* Zr₄CoPd (P4/mcc, no. 124), neutral antisite zirconium on the palladium sublattice, 24-atom cell, from the pure elements: DFT-PBEsol formation energy 2.47 eV
* ScFeIrRh (F-43m, no. 216): DFT-PBEsol density of states within about 0.2 eV of the Fermi level 0.663 states/eV per atom, mean Fermi velocity 2.699 10⁵ m/s, spin polarisation near the Fermi level -58.26 %, shear modulus (Hill average) 73.33 GPa, Young's modulus (Hill average) 195.8 GPa, elastic constant C11 262.7 GPa
* hexagonal diamond Si (P63/mmc), (10-11) surface, 4.4 Å film, hydrogen-capped: GLLB-SC calculated band gap 2.80 eV; vs expt.: bulk Si (4-layer polytype, P63/mmc): band gap = 1.2 eV (optical transmission)
* Nb₄NiAs (P4/mcc, no. 124): mTASK density of states within about 0.4 eV of the Fermi level 0.757 states/eV per atom
* CdOsF6 (R-3), neutral F vacancy, 32-atom cell, from the pure elements: DFT-PBEsol formation energy 4.26 eV
* AgCu2PSe4 (I-42m): DFT-PBEsol bulk modulus 70 GPa
* Hf4ZrS10 (C2/m), sheet, 1 layer: HSE06+D3 calculated smallest direct gap 2.073 eV
* ScAuAl (P-62c, no. 190): DFT-PBEsol volume 18.1 Å³/atom
* Hf₂Mo₃Si₄ (P2₁/c, no. 14), (010)-oriented surface, 10.0 Å film: PET-OMAD-S (machine-learned potential) surface energy 2.50 J/m2
* MgZn₂Te₃ (Cc, no. 9): DFT (r2SCAN) volume 30.3 Å³/atom
* hafnium trisulfide (HfS₃) (P2₁/m, no. 11), hafnium-site bismuth, 1 in 8: DFT (LDA) (remark: doubtful) net spin moment of the cell 0.170 μB, largest spin moment on one atom 0.016 μB
* strontium cobalt tungstate (Sr₂CoWO₆) (P2₁/c, no. 14), tungsten-site vanadium, 1 in 4: hybrid DFT (HSE06) calculated gap between filled and empty levels 1.114 eV, net spin moment of the cell 13 μB, largest spin moment on one atom 3.171 μB
* CdZnO₂ (Pna2₁, no. 33), (010)-oriented surface, 3.4 Å film: r2SCAN+D3(BJ)-ATM ionization energy 6.41 eV
* Y₃SbO₇ (Cmcm, no. 63), yttrium-site hafnium (8-fold site), 1 in 12: r2SCAN+rVV10 calculated widest gap near the Fermi level 2.833 eV, calculated gap between filled and empty levels 0.123 eV
* 12H-cadmium iodide (P-3m1, no. 164), two-dimensional structure, 2 layers: N12 calculated band gap 2.41 eV; vs expt.: bulk CdI2 (phase not stated): band gap = 3.1 eV (bulk)
* ilmenite-type calcium stannate, tin-site rhenium, 1 in 8: DFT (r2SCAN) (remark: doubtful) largest spin moment on one atom 1.735 μB
* MnPd4Pt (C2/m): PBEsol+SOC (remark: not the ground state) net magnetic moment 0.79 μB/atom
* Mg₂PN₃ (Cmc2₁, no. 36), phosphorus-site cadmium, 12.5% Cd: TM net spin moment of the cell 3 μB, largest spin moment on one atom 0.532 μB
* Nb₈Mn (I4/mmm, no. 139): PET-OMat-S (machine-learned potential) lowest optical phonon at the zone centre (negative if imaginary) 101.0 cm⁻¹
* Rh₂AgSe₄ (I4₁/amd, no. 141), neutral antisite rhodium on the silver sublattice, 28-atom cell: HSE12 density of states within about 0.4 eV of the Fermi level 0.284 states/eV per atom
* SrTcO3 (Imma), neutral O vacancy (4-fold site), 30-atom cell: DFT-PBEsol density of states within about 0.4 eV of the Fermi level 0.549 states/eV per atom
* Nb2CSb (R-3m), (11-20) surface, 11.4 Å film: DFT (r2SCAN) work function 4.03 eV
* LaCoPdP₂ (P4/nmm, no. 129), (110)-oriented surface, 8.2 Å film: r2SCAN+rVV10 density of states within about 0.2 eV of the Fermi level 0.593 states/eV per atom
* Ta₅W₄ (I4/mmm, no. 139): DFT (r2SCAN) formation energy -0.09 eV/atom